Computed values

Compound	Space group	observed	Functional	Result
O5 V2	P4$_2$/m, no. 84	O5 V2 (Pmmn): volume = 12.80 Å³/atom (292 K, diffraction)	r²SCAN+U	average volume per atom 11.4 Å^3/atom
Bi2 S2 Se1	R$\bar{3}$m, no. 166	-	DFT-r2SCAN	density 6.57 g cm⁻³; decomposition energy ΔE$_d$ (compound minus competing phases) 38 meV/atom; crystal binding energy relative to isolated atoms 2.99 eV atom⁻¹
Al3 Ca2 N21 Zr16	R3m, no. 160	-	DFT-r2SCAN	average volume per atom 12.1 Å^3/atom
La2 O4 Pd1	Cmce, no. 64	-	DFT-r2SCAN	net magnetization 0.00 μB/atom